1. Ba (barium) (Im-3m, no. 229): GGA-PBE lattice constant a 5.019 Å [experiment: a = 5.023 Å (α, bcc, 298 K)]
2. rutile NiF2 (P42/mnm): PBE+D3 (remark: D3 may have made this false) polycrystalline shear modulus G 39.0 GPa, polycrystalline Young's modulus E 105 GPa, isotropic Poisson ratio ν 0.347, elastic stiffness constant C11 133 GPa, elastic stiffness constant C12 108 GPa, elastic stiffness constant C13 88.4 GPa [experiment: shear modulus = 45.2 GPa (single crystal, Voigt-Reuss-Hill average of measured single-crystal constants), Poisson's ratio = 0.331 (rutile, 300 K, Hill average from single-crystal elastic constants, ultrasonic pulse), C11 = 145 GPa (300 K, ultrasonic pulse superposition), C12 = 110.4 GPa (300 K, ultrasonic pulse superposition), C13 = 90.9 GPa (300 K, ultrasonic pulse superposition)]
3. Th3P4-type Nd3Te4: HSEsol formation energy from the elements -1.71 eV/atom
4. B2Co3Y (P6/mmm, no. 191): r²SCAN+D3 lattice constant a 5.011 Å, length of lattice vector c 2.928 Å [experiment: a = 5.033 Å (298 K)]
5. orthorhombic bismuth sulfide: AM05 lattice constant a 11.449 Å, unit-cell parameter b 3.968 Å, length of lattice vector c 11.017 Å [experiment: a = 11.354, b = 3.991, c = 11.188 Å (diffraction, on the paper's own axes)]
6. YB4 (yttrium tetraboride) (P4/mbm, no. 127): r²SCAN formation energy from the elements -0.66 eV/atom [experiment: formation enthalpy = -261.7 kJ/mol (UB4 type, 298 K, reaction calorimetry with Pt)]
7. hcp zinc: optB86b-vdW incompressibility 71 GPa [experiment: bulk modulus = 69.4 GPa (hcp, polycrystal, 293 K)]
8. NdScO3 (neodymium scandate) (Pnma, no. 62): HSEsol (remark: of the electrons alone, at long wavelengths) n 2.07, optical birefringence 0.0489 [experiment: NdScO3 (Pnma): refractive index = 2.15 (film, ellipsometry at 400 nm)]
9. AuIn2 (Fm-3m): HSE incompressibility 62 GPa
10. MnWO4 (manganese tungstate) (P2/c, no. 13): r²SCAN+D3, with HSE06's ε∞ (remark: D3 may have made this false) static dielectric constant κ 15.2 [experiment: static permittivity = 19.3 (298 K, eps11 component, 5-500 kHz)]
11. chalcopyrite silver aluminum sulfide: BEEF-vdW average volume per atom 22.1 Å³/atom [experiment: volume = 20.80 Å³/atom (diffraction)]
12. rock-salt calcium sulfide (Fm-3m, no. 225): HSE (remark: of the electrons alone, at long wavelengths) n 2.11, optical birefringence 0.000
13. zinc-blende boron phosphide: vdW-DF-cx elastic stiffness constant C33 339 GPa, elastic stiffness constant C44 185 GPa, elastic stiffness constant C66 185 GPa [experiment: C44 = 160 GPa (293 K)]
14. hexagonal ReB2 (P63/mmc): rev-vdW-DF2 elastic stiffness constant C33 1020 GPa, elastic stiffness constant C44 261 GPa, elastic stiffness constant C66 242 GPa [experiment: C33 = 1023 GPa (hexagonal ReB2 type, 295 K, resonant ultrasound spectroscopy), C44 = 269 GPa (hexagonal ReB2 type, 295 K, resonant ultrasound spectroscopy), C66 = 241 GPa (hexagonal ReB2 type, 295 K, resonant ultrasound spectroscopy)]
15. Na2Zn3(SeO3)4 (C2/c): r²SCANh calculated energy band gap 4.97 eV
16. spinel zinc gallate: revTPSS incompressibility 184 GPa [experiment: bulk modulus = 233 GPa (spinel)]